Computed values

We ran r2SCAN+D3(BJ) on C2Cl4N3As (space group Cmcm, #63) and found that its average electron effective mass is 1.44 m_0. We ran OFR2 on TaPb2 (space group Fddd, #70) (+3% uniaxial strain along [010]) and found that its density of states within about 0.4 eV of the Fermi energy is 0.559 states/eV per atom. When Na2ScTiO4 (space group P2/m) (+0.8% biaxial strain in the (001) plane) is calculated with PBEsol, the volume per atom is 11.2 Å³ per atom. We ran rev-vdW-DF2 on Sn4SeS3Te4 (space group Cm, #8) and found that its density of states within about 0.4 eV of the Fermi energy is 0.368 states/eV per atom. We ran optB88-vdW on Ru2AgNiAl4 (space group P4mm, #99) and found that its volume per atom is 14.0 Å³ per atom. We ran PET-OMAD-S (machine-learned potential) on Y3C2 (space group R-3m, #166) (at 1 GPa) and found that its volume per atom is 20.3 Å³ per atom. When K2SrMnV2O8 (space group P-3m1) is calculated with PBEsol, the maximum atom-resolved spin moment is 3.964 Bohr magnetons. Experimentally, C20H46N2O2Zn2 (P-1) has a volume of 8.55 Å³/atom (100 K, diffraction). We ran rVV10 on C20H46N2O2Zn2 (space group P-1, #2) (remark: doubtful: the cell isn't fully relaxed) and found that its volume per atom is 8.1 Å³ per atom. We ran GFN1-xTB (tight binding) on Ga4NP2As (space group Cm) (+1.5% uniaxial strain along [001]) and found that its volume per atom is 20.4 Å³ per atom. When Ta3WSeTe7 (space group R3m, #160) is calculated with rev-vdW-DF2, the ΔEf is -0.28 eV atom⁻¹. We ran PET-OMat-S (machine-learned potential) on Pb3CdSe4 (space group I4/mmm, #139) (I4/mmm order) and found that its volume per atom is 28.6 Å³ per atom. When Mg2Ga (space group P-62c, #190) (at 8 GPa) is calculated with HSE06, the density of states within about 0.4 eV of the Fermi energy is 0.221 states/eV per atom. We ran vdW-DF-cx on ZrCr6Ge6 (space group P6/mmm) (-2.25% uniaxial strain along [0001]) and found that its density of states within about 0.4 eV of the Fermi energy is 0.874 states/eV per atom. When NpO2F2 (space group R-3m) (+1% uniaxial strain along [11-20]) is calculated with MACE-MPA-0+D3(BJ) (machine-learned potential), the lowest zone-centre optic mode frequency (negative when imaginary) is 127.5 cm⁻¹. When MgAgCl3 (space group R-3, #148) is calculated with HSE06, the ΔEf is -1.42 eV atom⁻¹. We ran r²SCAN on A15 Nb3Ge and found that its ΔEf is -0.33 eV atom⁻¹.